GaRhSrGe (Pnma, no. 62), spin-restricted | r²SCAN | formation energy: -0.66 eV per atom
RuTiGa$_{14}$Bi$_8$O$_{36}$ (P2, no. 3) | r2SCANh | formation energy: -1.84 eV per atom
Al$_7$GaOs$_5$ (I4mm, no. 107) | r²SCAN | formation energy: -0.50 eV per atom
ScHf2N (P3m1) | r²SCAN | formation energy: -1.07 eV per atom
La$_3$Ge$_2$ (R$\bar{3}$, no. 148) | r²SCAN | formation energy: -0.86 eV per atom
HgMgBa$_2$P$_2$F$_2$ (P$\bar{4}$m2, no. 115) | r2SCAN+rVV10 | formation energy: -2.13 eV per atom
Ti$_9$Bi$_4$O$_{18}$ (P$\bar{1}$, no. 2) | r²SCAN | formation energy: -2.81 eV per atom
ZnMg$_4$O$_5$ (Immm, no. 71) | HSE06 | formation energy: -2.52 eV per atom
Co$_3$Sb$_4$O$_6$F$_6$ (R3, no. 146) | r2SCAN+U | formation energy: -1.91 eV per atom
V$_7$Ag$_8$TlF$_{48}$ (P2$_1$/m, no. 11) | r²SCAN | formation energy: -2.42 eV per atom
L10 PtFe (P4/mmm, no. 123) | r²SCAN | formation energy: -0.34 eV per atom [experimental value: formation enthalpy -45.9 kJ/mol (give or take 0.02)]
InTiB (P$\bar{6}$m2, no. 187) | r²SCAN | formation energy: -0.63 eV per atom
AlMnFe$_2$ (I4/mmm, no. 139) | r²SCAN | formation energy: -0.10 eV per atom
Hf2SnV5S12 (P-1) | r²SCAN | formation energy: -1.31 eV per atom
Os2FeSb (Fm-3m) | r²SCAN | formation energy: 0.39 eV per atom
PdIrCa$_4$ (C2/c, no. 15) | r²SCAN | formation energy: -0.46 eV per atom
AlN | HSE06 | formation energy: -1.51 eV per atom [experimental value: formation enthalpy -80 kcal/mol (291 K)]
Sb4Te (P-3m1) | r2SCAN+D4 | formation energy: 0.00 eV per atom
Pd$_2$Zr (P6$_2$22, no. 180) | r2SCAN+rVV10 | formation energy: -0.73 eV per atom
Mg$_2$Ba$_8$Li$_6$NF$_{23}$ (I4/mmm, no. 139) | r²SCAN | formation energy: -3.65 eV per atom
BaKCsO$_2$ (P2$_1$2$_1$2$_1$, no. 19) | HSE06+D3 | formation energy: -1.74 eV per atom
Al$_5$Mo$_2$TiSi (C2, no. 5) | r²SCAN | formation energy: -0.28 eV per atom
Co$_8$V$_5$Ti$_3$Li$_3$Ge$_8$ (R3m, no. 160) | r²SCAN | formation energy: -0.43 eV per atom
SnAgF$_6$ (P$\bar{1}$, no. 2) | r²SCAN | formation energy: -2.17 eV per atom
Sn$_3$TiO$_5$ (Pmc2$_1$, no. 26) | r²SCAN | formation energy: -1.97 eV per atom
MgAl2SiO6 (Cmcm) | r²SCAN | formation energy: -3.18 eV per atom
ZnPt$_6$Sc (P4/mmm, no. 123) | r²SCAN | formation energy: -0.76 eV per atom
spinel V$_2$MnO$_4$ | SCAN | formation energy: -2.50 eV per atom
CrMnAg$_2$Se$_4$ (R3m, no. 160) | r2SCAN+rVV10 | formation energy: -0.53 eV per atom
Ti$_2$Si$_3$As (Cmcm, no. 63) | r²SCAN | formation energy: -0.61 eV per atom
Mo8Tc16AlSi7H (Cm), no spin | r²SCAN | formation energy: -0.28 eV per atom
SnMg$_2$SiAs$_4$ (I$\bar{4}$, no. 82) | r2SCAN+rVV10 | formation energy: -0.40 eV per atom